With rVV10, we obtain for triclinic C4H5F3O3 (P-1) a computed smallest direct gap of 4.885 eV.
With PBEsol, we obtain for hexagonal MnB2 (P6/mmm) a volume of 7.4 Å³/atom. As measured, it has a volume of 7.92 Å³/atom (diffraction).
Calculations on hexagonal Mg3Y3RhCuZn (P-62c) (sheared by +2.25% between the [1-100] and [11-20] axes) with r2SCAN yield a density of states within about 0.4 eV of the Fermi level of 0.678 states/eV per atom, an energy relative to the unstrained cell of 0.798 meV/atom and a shear stress of 0.549 GPa.
With LAK, we obtain for InAlAs2 (P3m1) (-3% biaxial strain in the (11-20) plane, other dimensions held) an energy relative to the unstrained cell of 25.03 meV/atom and a mean in-plane stress, positive in tension of -5.247 GPa.